Simulation summary

Task: estimate the r²SCAN+rVV10 result for SeO2 (P21).
Answer: theoretical least direct gap 3.65 eV

Q: What does DD-r²SCANH with spin-orbit coupling give for LiBaSb (P63/mmc)?
A: The excess of the least direct gap over the band gap by DD-r2SCANH is 0.17 eV.

Q: What does a hybrid's calculation of manganese's light (HSE06 ΔSCF on r²SCAN+U's structure, scaled to measurement) give for Ag4Zn2Br3Cl5 (P-43m)?
A: The energy of Mn²⁺'s emission is 2.38 eV.

Task: estimate the the study of adsorption in BEEF-vdW (on RPBE's structures) result for the (0001) surface of NaTi3O2N2 (R-3m) (slab: large).
Answer: spread of the adsorption energy of CO over BEEF-vdW's ensemble 0.11 eV

Task: estimate the DFT-r2SCAN result for Li2HfGeO5 (P4/nmm).
Answer: electronic permittivity by r2SCAN 3.39

Task: estimate the DFT-r2SCAN result for OsIr3 (P63/mmc).
Answer: density 22.45 g/cm³, energy above competing phases 79 meV/atom, cohesive energy 7.31 eV/atom and states at Fermi level 1.02 per eV per atom

Task: estimate the DFT-r2SCAN result for Tl3LuIn2Se6 (C2/m).
Answer: formation energy -0.93 eV per atom

Task: estimate the DFT-r2SCAN result for Hg4P2Se3 (P2221).
Answer: shear modulus 14 GPa and Young's modulus 38 GPa